We ran r2SCAN+D4 on a 2D form of monoclinic AlPS4 (C2/m) (2 layers) and found that its ionization potential is 6.42 eV.
When Pb8Mg2TeS5Se4 (Amm2) is calculated with HSE06 hybrid DFT, the density is 7.033 g/cm³, the mean distance to the nearest neighbour is 2.769 Å, the lattice constant a is 6.043 Å, the lattice constant b is 6.042 Å, the lattice constant c is 29.88 Å and the mean distance from S to its nearest neighbour is 2.736 Å.
We ran r2SCAN meta-GGA on the neutral O interstitial (O_i) in tetragonal Ta5Mo intermetallic (P4/mmm) (24-atom cell) and found that its largest shift of a host atom is 0.300 Å.
We ran EAM (force field) on the (001) surface of tetragonal MoCo8 intermetallic (I4/mmm) (7.0 Å film) and found that its surface energy is 2.04 J/m².
We ran r2SCAN meta-GGA on the (010) surface of BaHOCl (Pnma) (7.1 Å film) and found that its ionization potential is 5.71 eV.
We ran r2SCAN meta-GGA on Hf substituting for Y (next to 6 S) in Y3SeS2 (P-3m1) (1 in 12) and found that its density of states within about 0.4 eV of the Fermi level is 0.478 states/eV per atom.
When a rhombohedral NaClF2(10-10) slab (R-3m) (5.4 Å film) is calculated with HSE06 hybrid DFT, the calculated band gap is 3.85 eV.
We ran MACE-MPA-0 (machine-learned potential) on orthorhombic La2Cu2O5 (lanthanum copper oxide) (Pbam) and found that its volume is 12.6 Å³ per atom. As measured, it has a volume of 12.44 Å³/atom (10 K, diffraction).
We ran DFT (PBEsol) on the (11-20) surface of hexagonal BaCuBi intermetallic (P-6m2) (9.3 Å film) and found that its surface energy is 0.68 J/m².
We ran DFT (PBEsol) on CaAg4Sb (F-43m) and found that its volume is 20.3 Å³ per atom.
We ran HSE06 hybrid DFT on ZrO2 (P42/nmc) and found that its calculated widest gap near the Fermi level is 5.711 eV and its calculated gap between filled and empty levels is 5.711 eV. In experiments on it, the band gap is 5.8 eV (tetragonal).
When the (010) surface of CdZn2O3 (Cc) (5.0 Å film) is calculated with r2SCAN+D4, the electron affinity is 4.18 eV.
We ran r2SCAN meta-GGA on a Co-on-Pt substitution (Co_Pt) in tetragonal Nb2PtSi2 (niobium platinum silicide) (P4/mbm) (1 in 6) and found that its density of states within about 0.4 eV of the Fermi level is 0.522 states/eV per atom.
We ran HSE06 hybrid DFT on a 2D form of TiMoSe4 (titanium molybdenum selenide) and found that its density of states within about 0.4 eV of the Fermi level is 0.376 states/eV per atom.
We ran DFT-LDA on a rhombohedral MgPb4S2Se3(11-20) slab (R3m) (4.2 Å film) (remark: doubtful: the cells may differ in a second way, such as a distortion that only some of them made, so their differences needn't come from the stated change) and found that its calculated smallest direct gap is 1.920 eV.
When the (110) surface of Sc2RuPd (P4/mmm) (4.6 Å film) is calculated with r2SCAN meta-GGA, the mean distance to the nearest neighbour is 2.624 Å, the distance between the film's outermost nuclei is 2.320 Å and the shortest distance between two atoms is 2.592 Å.